We ran PBE+D3(BJ) on K2Te (Fm-3m) and found that its average electron effective mass is 0.28 m_0.
When rock-salt CaO (Fm-3m) (+1.6% uniaxial strain along [111]) is calculated with GLLB-SC, the average electron effective mass is 0.63 m_0. In the lab, unstrained CaO (phase not stated) shows an electron mass of 0.5 m_e (700 K, Hall mobility).
When cubic sodium iodide (Fm-3m) (at 1.5 GPa) is calculated with GGA-PBEsol, the average electron effective mass is 0.25 m_0.
We ran vdW-DF-C09 on orthorhombic magnesium telluride (Cmc2$_{1}$) and found that its average electron effective mass is 0.17 m_0.
When gamma-dimagnesium silicate is calculated with revPBE+D3(BJ), the average electron effective mass is 0.40 m_0.
We ran GGA-PBEsol on 2H-zinc(II) sulfide (-3% uniaxial strain along [0001]) and found that its average electron effective mass is 0.18 m_0. In the lab, unstrained ZnS (P63mc) shows an electron mass of 0.28 m_e (experimental value quoted from Madelung's 1992 compilation).
We ran revTPSS on trigonal CaZn$_{2}$P$_{2}$ (P-3m1) and found that its average electron effective mass is 0.32 m_0.
When K8SeS3 (Pm-3m) is calculated with GGA-PBEsol, the average electron effective mass is 0.34 m_0.
When orthorhombic Al$_{3}$PN$_{2}$ (Cmc2$_{1}$) is calculated with optB88-vdW, the average electron effective mass is 0.39 m_0.
We ran GGA-PBE on β-cristobalite-type GeO2 (I-42d) and found that its average electron effective mass is 0.51 m_0.
When hexagonal boron nitride (P-6m2) (-1.5% biaxial strain in the (0001) plane) is calculated with r²SCAN, the average electron effective mass is 0.75 m_0.
When half-Heusler TiNiGe (at 6 GPa) is calculated with DFT-LDA, the average electron effective mass is 0.85 m_0.
When B3 aluminium phosphide (+3% biaxial strain in the (001) plane) is calculated with GGA-PBE (remark: doubtful: the result may have an error that comes from the set-up or the analysis), the average electron effective mass is 0.38 m_0.
We ran GLLB-SC on antifluorite lithium sulphide (+2.4% biaxial strain in the (111) plane) and found that its average electron effective mass is 0.43 m_0.
When B3N2As (I-4m2) is calculated with DFT-LDA, the average electron effective mass is 0.29 m_0.
When NaCl-type strontium sulphide (+1.2% biaxial strain in the (001) plane) is calculated with GGA-PBE (remark: doubtful), the average electron effective mass is 0.42 m_0.
When trigonal SrGaSiH (P3m1) is calculated with GGA-PBE, the average electron effective mass is 0.27 m_0.
We ran DFT-LDA on trigonal AlBNP (P3m1) (-0.5% uniaxial strain along [11-20]) and found that its average electron effective mass is 0.42 m_0.
We ran GGA-PBEsol on tetragonal Rb$_{3}$NbO$_{8}$ (I-42m) and found that its average electron effective mass is 1.99 m_0.
When cubic perovskite CsHgF$_{3}$ (at 10 GPa) is calculated with WC, the average electron effective mass is 0.34 m_0.
We ran GGA-PBEsol on wurtzite zinc telluride (P6$_{3}$mc) (at 3 GPa) and found that its average electron effective mass is 0.10 m_0. In the lab, ZnTe (F-43m) at ambient pressure shows an electron mass of 0.13 m_e.
When fluorite cadmium(II) fluoride (Fm-3m) is calculated with GGA-PBEsol, the average electron effective mass is 0.37 m_0. As measured, CdF2 (Fm-3m) has an electron mass of 0.4 m_e.
When rhombohedral ordered Sc$_{0.5}$In$_{0.5}$N (R3m) is calculated with GGA-PBEsol, the average electron effective mass is 0.20 m_0.
We ran GGA-PBE on marcasite-type FeP2 (Pnnm) and found that its average electron effective mass is 1.25 m_0.
We ran WC on antifluorite dilithium selenide (at 2 GPa) and found that its average electron effective mass is 0.36 m_0.
When rhombohedral germanium carbide (R-3m) (+2.4% uniaxial strain along [0001]) is calculated with GGA-PBEsol (remark: doubtful: the gap is so narrow that the bands may be inverted), the average electron effective mass is 0.28 m_0.
We ran r²SCAN on trigonal YScN$_{2}$ (P3m1) and found that its average electron effective mass is 0.67 m_0.
We ran SCAN on trigonal GaBP$_{2}$ (P3m1) (+3.6% biaxial strain in the (0001) plane, other dimensions held) and found that its average electron effective mass is 0.33 m_0.
When rhombohedral boron subphosphide (R-3m) (+1.2% biaxial strain in the (0001) plane) is calculated with vdW-DF-C09, the average electron effective mass is 0.38 m_0.
When vacancy-ordered double perovskite cesium hexachlorostannate(IV) (Fm-3m) is calculated with GGA-PBEsol, the average electron effective mass is 0.55 m_0.
We ran DFT-LDA on half-Heusler TiNiSi and found that its average electron effective mass is 0.86 m_0.
When trigonal lanthanum oxyselenide (P-3m1) (+2.25% uniaxial strain along [0001]) is calculated with GGA-PBEsol (remark: doubtful), the average electron effective mass is 0.82 m_0.